First-principles data

| formula | symmetry | case | method | remark | result | lab value |
|---|---|---|---|---|---|---|
| orthorhombic tridymite (SiO2) | C2221 | +1.5% biaxial strain in the (001) plane | MACE-MPA-0 (machine-learned potential) | - | volume 16.3 Å³/atom | unstrained SiO2 (C2221): volume = 15.08 Å³/atom (diffraction) |
| cobaltous oxide | P42/mmc | - | PBEsol | - | net magnetic moment 0.25 μB/atom | - |
| AgZn2Sn | F-43m | - | PBE | - | mean Fermi velocity 11.09 10⁵ m/s | - |
| ordered MoS1.5Se0.5 | P3m1 | - | LDA | - | volume 17.5 Å³/atom | - |
| InGa2AlO6 | Cm | - | PBE | - | formation energy -2.02 eV/atom | - |
| defect chalcopyrite CdGa2Se4 | I-4 | - | PET-OMAD-S (machine-learned potential) | - | volume 25.3 Å³/atom | volume = 25.28 Å³/atom (diffraction) |
| Ta2W2CN | P2/m | - | r²SCAN | - | density of states within about 0.2 eV of the Fermi level 0.426 states/eV per atom | - |
| La2FeAlO6 | P4/mmm | - | SCAN | doubtful | net magnetic moment 0.25 μB/atom | - |
| elemental rhodium | Fm-3m | - | PBE | - | density of states within about 0.2 eV of the Fermi level 1.340 states/eV per atom; mean Fermi velocity 5.958 10⁵ m/s; shear modulus (Hill average) 154.7 GPa; Young's modulus (Hill average) 387.6 GPa; elastic constant C11 418.1 GPa; elastic constant C12 182.7 GPa | shear modulus = 147 GPa (fcc), Young's modulus = 380 GPa (fcc, sample of hardness 135 HB), C11 = 413 GPa (fcc, 300 K), C12 = 194 GPa (fcc, 300 K) |
| AlInN2 | R-3m | - | PBEsol | - | static dielectric constant 28.7 | - |
| K2ZrWO6 | P4/mmm | 6 GPa | PBEsol | - | density of states within about 0.2 eV of the Fermi level 0.101 states/eV per atom | - |
| TaSi2C3 | P3m1 | +1% biaxial strain in the (11-20) plane | MACE-MPA-0 (machine-learned potential) | - | energy relative to the unstrained cell 2.737 meV/atom; mean in-plane stress, positive in tension 3.710 GPa | - |
| NaAg2 | Fd-3m | - | MACE-MPA-0 (machine-learned potential) | - | lowest optical phonon at the zone centre (negative if imaginary) 56.57 cm⁻¹ | - |
| Na2TaNbO6 | R3 | under biaxial strain of +1.5% in the (0001) plane, other dimensions fixed | PBE0@PBE | - | calculated smallest direct gap 6.878 eV | - |
| ordered Hf0.5Ti0.5O2 | P21/m | 6 GPa | PBE | doubtful | mean electron effective mass 3.03 m_e | - |
| BaPbTi2O6 | Pmm2 | under biaxial strain of +3% in the (001) plane, other dimensions fixed | PBEsol | doubtful | mean electron effective mass 0.75 m_e | - |
| HfPtSe2Te2 | P2/m | - | PBE | doubtful | density of states within about 0.2 eV of the Fermi level 0.275 states/eV per atom | - |
| WMoSe4 | Pm | - | r²SCAN | doubtful: it includes the strain energy of another functional's geometry | formation energy -0.56 eV/atom | - |
| ordered Si0.5Ge0.5 | Pmma | under biaxial strain of -3% in the (100) plane, other dimensions fixed | Tersoff (force field) | without LO-TO splitting | highest zone-center phonon frequency 550 cm-1 | Si0.5Ge0.5 (diamond-type random alloy, Fd-3m): highest zone-centre phonon = 490 cm⁻¹ (film, 300 K, Raman scattering) |
| cubic double perovskite barium yttrium niobate | - | - | PBE | without LO-TO splitting | highest zone-center phonon frequency 775 cm-1 | highest zone-centre phonon = 806 cm⁻¹ (powder, Raman) |
| zinc-blende indium monoantimonide | F-43m | - | PBE | - | shear modulus (Hill average) 19.57 GPa; Young's modulus (Hill average) 49.98 GPa; elastic constant C11 54.88 GPa; elastic constant C12 28.63 GPa; elastic constant C44 25.57 GPa; Poisson's ratio (Hill average) 0.277 | shear modulus = 23 GPa (isotropic average), Young's modulus = 61.9 GPa (zincblende, isotropic polycrystal average), C11 = 66.7 GPa (cubic, single crystal), C12 = 36.7 GPa (zincblende, 298 K), C44 = 30.71 GPa (single crystal, 300 K), Poisson's ratio = 0.298 (isotropic average of measured elastic constants) |
| ordered GaTe0.25Se0.75 | P3m1 | shear strain of +2.25% between the [1-100] and [0001] directions | HSE06@PBE | - | calculated smallest direct gap 1.069 eV | - |
| ZrS2 | - | sheet | PBE | - | electron affinity 5.88 eV | - |
| Zn6S5Se | P3m1 | -1.5% (0001) biaxial strain | Stillinger-Weber (force field) | - | volume 20.0 Å³/atom | - |